Computed values

crystal  symmetry  system  theory  atomic volume [Å3/atom]  expt.
AgScIrPt  F-43m  -  DFT-PBEsol  16.1  -
SrAl2PtPb  Fmm2  -  SevenNet-0 (machine-learned potential)  23.9  -
PbSnS2  R-3m  -  PET-OMat-S (machine-learned potential)  26.0  -
ordered ZnS0.25Se0.75  I-42m  +2% strain applied along the [001] axis  DFT (LDA)  21.5  -
CsLi2F3  I4/mmm  -  MS1  13.7  -
Ba2SeH2  I4/mmm  (100) in-plane biaxial strain of +0.5%  DFT-PBEsol  23.3  -
PtPd5  P-6m2  -  rVV10  15.9  -
Ag2ZnSiO4  Pc  +1% strain applied along the [001] axis  WC  12.8  unstrained Ag2ZnSiO4 (Pc): volume 12.98 Å³/atom (diffraction)
Zr3Ti3Si2P  P-62m  -  PET-OMat-S (machine-learned potential)  17.2  -
ordered LaAl0.75Ga0.25O3  P-1  -  DFT-r2SCAN  11.1  -
ordered KNa0.5Li0.5ZnSe2  C222  -  vdW-DF2  26.6  -
AlN  R3m  +0.8% strain applied along the [0001] axis  DFT-PBEsol  10.5  unstrained AlN (P63mc): volume 10.43 Å³/atom (diffraction)
TiAg2Al3  Pm  -  DFT-HSE06  16.4  -
Li2CdSnTe4  I-4  -  DFT-PBEsol  32.3  -
LiY2AuO2Te2  P-4m2  -  DFT-r2SCAN  19.8  -
Ag2HgSiS3Se  Cm  -  SOGGA  22.0  -